Calculated properties

[PBEsol] BeCdSeTe [R3m, #160]: electronic density of states near the Fermi level (within about 0.2 eV) = 0.282 states/eV per atom, Fermi velocity averaged over the Fermi surface = 5.644 10⁵ m/s
[PW91] BiCl12K4Nb [R-3m, #166]: direction-averaged hole mass mh (harmonic mean) = 2.255 m₀
[PBEsol] Cl2F3Li5 [R-3m, #166], at 6 GPa: conduction-band effective mass = 0.74 m₀
[PET-OMat-S (machine-learned potential)] W3VS2Se6 [Pm] (remark: doubtful: it includes the strain energy of another functional's geometry): formation energy = -0.62 eV per atom
[PET-OMat-S (machine-learned potential)] Rh4YZr [F-43m, #216], at 15 GPa: mean atomic volume = 16.0 A^3/atom
[LDA] diiron silicide (Fe2Si) [P63/mmc, #194]: electronic density of states near the Fermi level (within about 0.2 eV) = 0.893 states/eV per atom, degree of spin polarisation around EF = -44.28 %, maximum site-projected spin moment = 2.235 μB
[PBEsol] O8Ru3W [C2/m, #12], -4.5% biaxial strain in the (010) plane: unit-cell edge length a = 9.053 Å, length of lattice vector b = 6.113 Å, unit cell dimension c = 4.525 Å, crystal density = 8.156 g/cm^3, average nearest-neighbor distance = 1.937 Å, minimum first-shell coordination distance d_min of O = 1.935 Å
[GFN1-xTB (tight binding)] wurtzite GaN [P63mc], +2% uniaxial strain along [0001], other dimensions held: strain energy = 3.127 meV atom⁻¹, uniaxial stress (tension positive) = 3.812 GPa
[PET-OMAD-S (machine-learned potential)] Ag2CuSn [Pmm2], +1.6% biaxial strain in the (001) plane, other dimensions held: strain energy = 5.569 meV atom⁻¹, mean in-plane stress σ∥ (positive = tensile) = 3.100 GPa
[PBEsol] gadolinium hexaboride (GdB6) [Pm-3m, #221] (remark: doubtful): electronic density of states near the Fermi level (within about 0.2 eV) = 0.277 states/eV per atom, degree of spin polarisation around EF = -67.61 %
[PBE] hcp magnesium, +3% biaxial strain in the (10-10) plane: mean atomic volume = 23.7 A^3/atom [observed: unstrained Mg (P63/mmc): volume = 23.24 Å³/atom (diffraction)]
[PBE] 2H-silver, -1.2% biaxial strain in the (0001) plane: electronic density of states near the Fermi level (within about 0.2 eV) = 0.289 states/eV per atom, Fermi velocity averaged over the Fermi surface = 13.33 10⁵ m/s, mean in-plane stress σ∥ (positive = tensile) = -2.090 GPa
[r2SCAN] ordered Ta0.5Nb0.5WS4 [Pm, #6]: mean atomic volume = 18.6 A^3/atom
[PW91] AsCd2Cl [P3m1, #156], -2% uniaxial strain along [0001] (remark: without LO-TO splitting): highest phonon wavenumber at q = 0 (without LO–TO splitting) = 204 cm^-1
[GFN1-xTB (tight binding)] Mo2SSe3, sheet: calculated energy band gap = 1.28 eV
[HSE06] ordered Y3Sc0.5Ga0.5N4 [R-3m, #166]: calculated energy band gap = 1.26 eV
[RPBE] AlB5N6 [P31m, #157] (remark: doubtful: it includes the strain energy of another functional's geometry): formation energy = -0.88 eV per atom
[PBEsol] ordered BaHf0.5Zr0.5O3 [P4/mmm, #123]: lowest zone-center optical phonon frequency (negative if imaginary) = 80.20 cm^-1, average ε∞ = 4.830, static refractive index n(0) averaged over directions = 2.198, birefringence Δn (ne − no) = -0.001
[WC] AsMg3P [Pmm2, #25]: formation energy = -0.57 eV per atom
[HSE06+D3(BJ)] InGaPAs [P3m1], at 3 GPa: calculated minimum direct band gap = 0.855 eV
[PET-OMat-S (machine-learned potential)] AlCo [Pm-3m, #221], on the lattice of TiCo: Hill shear modulus = 60.79 GPa, VRH-averaged elastic modulus E = 151.2 GPa, elastic stiffness coefficient c11 = 145.1 GPa, elastic stiffness coefficient c12 = 75.00 GPa, elastic stiffness coefficient c44 = 87.89 GPa, Poisson's ratio (Voigt–Reuss–Hill average) = 0.244 [observed: unstrained AlCo (B2, Pm-3m): Young's modulus = 294 GPa]
[LDA] magnesium hafnate (MgHfO3) [P4mm, #99]: mean atomic volume = 13.1 A^3/atom
[TPSS] GeIrPt3Si3 [Pm, #6], at 16 GPa: electronic density of states near the Fermi level (within about 0.2 eV) = 0.210 states/eV per atom
[TPSS] K3TaBi2O9 [P4/mmm], on the lattice of K3TaNb2O9 (remark: doubtful): electronic density of states near the Fermi level (within about 0.4 eV) = 0.083 states/eV per atom